Calculated properties

In experiments on Ga0.5Al1.5O3 (alloy, R-3c), the band gap is 7.88 eV (film, XPS energy-loss onset). PBE0 gives ordered Ga$_{0.5}$Al$_{1.5}$O$_{3}$ (space group R3) a calculated direct band gap of 7.211 eV.

LDA predicts that ScGa$_{2}$AlO$_{6}$ (space group R3) (biaxially strained by -1.5% in the (0001) plane) has a calculated direct band gap of 3.890 eV.

PBE+D3(BJ) gives AgCu$_{3}$O$_{2}$ (space group R$\bar{3}$m) a calculated direct band gap of 0.821 eV.

WC predicts that SrSnZr$_{2}$O$_{6}$ (space group Pmm2) has a calculated direct band gap of 3.065 eV.